B2 PdCu (Pm-3m), at 16 GPa
functional: DFT (PBEsol)
volume: 12.1 Å³ per atom
observed: PdCu (Pm-3m) at ambient pressure: volume = 13.34 Å³/atom (diffraction)

CaCoCu2 (R3m, No. 160)
functional: DFT (PBEsol)
volume: 17.2 Å³ per atom

IrCoZnGa (F-43m)
functional: DFT (PBEsol)
volume: 12.6 Å³ per atom

CdN6 (C2, No. 5), external pressure of 10 GPa
functional: PET-OMAD-S (machine-learned potential)
volume: 10.7 Å³ per atom

Rb2SeBr4I2 (C2/m, No. 12)
functional: MACE-MPA-0 (machine-learned potential)
volume: 39.2 Å³ per atom

PtCu2 (C2/m, No. 12)
functional: EAM (force field)
volume: 12.1 Å³ per atom

Zn2STe (P3m1, No. 156), +1.5% [0001] uniaxial strain
functional: DFT-LDA
volume: 23.4 Å³ per atom

CaYPS (R3m, No. 160)
functional: DFT (PBEsol)
volume: 22.4 Å³ per atom

CsKHgF6 (P3m1, No. 156)
functional: DFT-LDA
volume: 15.4 Å³ per atom

Mg2SeTe (R3m, No. 160)
functional: DFT (PBEsol)
volume: 29.6 Å³ per atom

B2AlP2As (I-4m2, No. 119)
functional: r2SCAN meta-GGA
volume: 15.1 Å³ per atom

Al5AsSb4 (I-4)
functional: r2SCAN meta-GGA
volume: 28.1 Å³ per atom

Na2MgHgF6 (R3, No. 146), -1% [1-100] uniaxial strain
functional: DFT-LDA
volume: 12.6 Å³ per atom

InAl2PAs2 (P3m1)
functional: DFT (PBEsol)
volume: 23.7 Å³ per atom

Cs3Au2Cl (P4/mmm, No. 123)
functional: r2SCAN meta-GGA
volume: 37.9 Å³ per atom

Ta5NbCd3Ag (Amm2, No. 38)
functional: r2SCAN meta-GGA
volume: 18.7 Å³ per atom

B1 RbCl
functional: BLYP
volume: 39.7 Å³ per atom
observed: volume = 35.60 Å³/atom (diffraction)

Mn8B3C (P422, No. 89)
functional: DFT (PBEsol)
volume: 8.4 Å³ per atom

CaCu4Zn2 (I4/mmm, No. 139)
functional: DFT (PBEsol)
volume: 14.3 Å³ per atom

In5P2N2Sb (Cm, No. 8)
functional: PET-OMat-S (machine-learned potential)
volume: 23.2 Å³ per atom

RbKF2 (Fm-3m, No. 225)
functional: DFT (PBEsol)
volume: 17.5 Å³ per atom

Cd6TeSe5 (Cm, No. 8)
functional: bond-order (force field)
volume: 28.5 Å³ per atom

NaAs3 (R-3m, No. 166)
functional: DFT (PBEsol)
volume: 33.2 Å³ per atom

CdCl2 (R-3m, No. 166)
functional: rVV10
volume: 25.2 Å³ per atom